crystal, symmetry, case, method, remark, incompressibility [GPa], measured
orthorhombic Fe₃Co₇, No. 38, -, SevenNet-0 (machine-learned potential), -, 129, -
Au4MgGe, P-6m2, -, SevenNet-l3i5 (machine-learned potential), -, 99, -
InGa2Sb3, I-4m2, -, PET-OMat-S (machine-learned potential), -, 40, -
fcc metallic silver, -, -, r2SCAN, -, 105, bulk modulus 103.6 GPa
trigonal In₂AlP₂As, No. 156, -, PBEsol, -, 68, -
hexagonal Pd₂In, No. 194, -, PET-MAD-S 1.6 (machine-learned potential), -, 130, -
δ-tungsten mononitride, -, -, MACE-MPA-0 (machine-learned potential), -, 501, "bulk modulus 342 GPa (powder, hydrostatic volume compression)"
Au, Fm-3m, -, PBEsol, -, 174, "bulk modulus 173 GPa (fcc, 293 K, adiabatic, from elastic moduli)"
trigonal ordered ZnSe₀.₅Te₀.₅, No. 156, -, Stillinger-Weber (force field), -, 78, -
TiCo, Pm-3m, -, optB86b-vdW, -, 171, bulk modulus 154 GPa
orthorhombic TiSiO₄ (titanium orthosilicate), No. 30, -, SevenNet-l3i5 (machine-learned potential), -, 231, -
InTe, P63/mmc, -, PBE+D3(BJ), -, 23, InTe (I4/mcm): bulk modulus 28.7 GPa (high-pressure diffraction)
monoclinic In₂Ga₃Sc₃N₈, No. 6, -, PET-OMAD-S (machine-learned potential), -, 145, -
LiFePO4, R-3, -, PET-OMat-S (machine-learned potential), not the ground state, 77, "LiFePO4 (olivine, Pnma): bulk modulus 106 GPa (powder, equation of state)"
monoclinic TiVW₂, No. 10, -, PBE, -, 216, -
Cu3Zn5O8, Amm2, -, MACE-MPA-0 (machine-learned potential), -, 123, -
Cu, Fm-3m, -, PBEsol, doubtful, 174, bulk modulus 140 GPa (fcc)
cubic YIn₃N₄, No. 221, -, LDA, -, 184, -
tetragonal Ca₂ZrTiO₆, No. 123, on the lattice of Pb2ZrTiO6, MACE-MPA-0 (machine-learned potential), -, 136, -
rhombohedral MnNiC₂O₆, No. 148, -, PET-OMat-S (machine-learned potential), -, 109, -
Ga6PAs2Sb3, Pm, on the lattice of In6PAs2Sb3, PET-MAD-S 1.6 (machine-learned potential), -, 24, -
cubic SrBi₃, No. 221, -, PBEsol, -, 49, -
cubic CaWO₃, No. 221, -, r2SCAN, -, 216, -
simple cubic arsenic, -, -, LDA, -, 89, As (R-3m): bulk modulus 59 GPa